| formula | space group | case | functional | calculated direct gap E_g,dir [eV] | measured |
|---|---|---|---|---|---|
| AlCl3 | C2/m | (001) plane strained biaxially by +2%, remaining dimensions unchanged | DFT-HSE06 | 6.679 | - |
| InAl5Sb6 | C222 | uniaxial ε_[100] = +3.6%, ε_⊥ = 0 | HSE06@PBE | 1.477 | - |
| LiH2OI | Cmcm | - | HSE06@PBE | 4.796 | - |
| LaCuOSe | P4/nmm | biaxial ε_∥ = -1.6%, (001) plane | HSEsol | 2.684 | unstrained LaCuOSe (P4/nmm): band gap 2.8 eV (powder, diffuse reflectance absorption edge) |
| Sr2ZrTiO6 | Pmm2 | - | DFT (LDA) | 2.765 | - |
| KCu2NbSe4 | Ama2 | (001) plane strained biaxially by -2.4%, remaining dimensions unchanged | DFT-PBE | 1.442 | - |
| Al2SeS | R3m | - | HSE06@PBE | 3.318 | - |
| AlB2N3 | Cm | under an applied pressure of 12 GPa | PBE+D2 | 3.321 | - |
| BiTlS3 | R3c | under an applied pressure of 0.5 GPa | DFT-PBEsol | 0.846 | - |
| B1 NaBr | - | under an applied pressure of 3 GPa | PBE0@PBE | 6.477 | NaBr (NaCl structure, Fm-3m) at ambient pressure: band gap 7.5 eV (approximate value) |
| ScTaO4 | P-4m2 | - | DFT (LDA) | 2.952 | - |
| ordered Hf0.25Zr0.25Ti0.5O2 | Pmm2 | - | PBEsol+U | 2.680 | - |
| Cs4I3Br | Im-3m | - | DFT-PBE | 3.737 | - |
| Ca4PdO6 | R-3c | - | LAK | 2.247 | - |
| PbSnO2 | P4mm | +2% uniaxial strain parallel to [001] | LDA (VWN) | 1.825 | - |
| rock-salt SrTe | - | +1.2% uniaxial strain parallel to [001] | DFT-PBE | 2.478 | unstrained SrTe (Fm-3m): smallest direct gap 3.6 eV (optical spectroscopy) |
| Li4NCl | R-3m | - | DFT-PBEsol | 1.924 | - |
| rock-salt AgBr | Fm-3m | +1% biaxial strain in the (111) plane | GW (G₀W₀@LDA) | 3.819 | unstrained AgBr (phase not stated): smallest direct gap 4.44 eV (4.2 K, exciton peak plus binding energy, optical absorption) |
| SnF2 | Fm-3m | - | HSE06@PBE | 4.430 | - |
| CuGaSi2O6 | C2/c | in the CuAlSi2O6 lattice | DFT-PBEsol | 2.245 | - |
| Ga6P5As | P-4m2 | - | PBEsol+SOC | 1.348 | - |
| SnMgO2 | Imma | +1% biaxial strain in the (001) plane | DFT-HSE06 | 2.802 | - |
| MgCaO2 | R-3m | (11-20) plane strained biaxially by +2%, remaining dimensions unchanged | DFT-PBEsol | 4.042 | - |
| InP | - | - | GW (G₀W₀@LDA) | 1.039 | band gap 1.35 eV (sphalerite, at Γ) |